{"formula": "SrHg2F4", "sg": "R-3m", "xc": "r²SCAN", "cell volume per atom [Å3/atom]": 18.7}
{"formula": "LiSm(CO3)2", "sg": "R-3", "xc": "r²SCAN", "cell volume per atom [Å3/atom]": 10.9}
{"formula": "indium zinc sulfide", "sg": "R3m", "xc": "r²SCAN+rVV10", "cell volume per atom [Å3/atom]": 22.7, "measured": "volume 22.90 Å³/atom (diffraction)"}
{"formula": "MoTeSO8", "sg": "P3m1", "xc": "r²SCAN+D4", "cell volume per atom [Å3/atom]": 12.9}
{"formula": "CaInBr3", "sg": "Cmcm", "xc": "vdW-DF-cx", "cell volume per atom [Å3/atom]": 31.4}
{"formula": "Cs2PdP2", "sg": "Cmcm", "xc": "r²SCAN+rVV10", "cell volume per atom [Å3/atom]": 31.1}
{"formula": "CuZn3GaS5", "sg": "C2221", "xc": "r²SCAN", "cell volume per atom [Å3/atom]": 19.2}
{"formula": "bismuth monochloride", "sg": "C2/m", "xc": "r²SCAN+rVV10", "cell volume per atom [Å3/atom]": 31.2}
{"formula": "SrCa2I6", "sg": "P312", "xc": "r²SCAN+rVV10", "cell volume per atom [Å3/atom]": 42.0}
{"formula": "NaTaB2O6", "sg": "Pmn21", "xc": "r²SCAN", "cell volume per atom [Å3/atom]": 13.2}
{"formula": "ScIrTe", "sg": "F-43m", "xc": "r²SCAN+rVV10", "cell volume per atom [Å3/atom]": 20.6}
{"formula": "KMg4(BO3)3", "sg": "P2/c", "xc": "r²SCAN", "cell volume per atom [Å3/atom]": 13.5}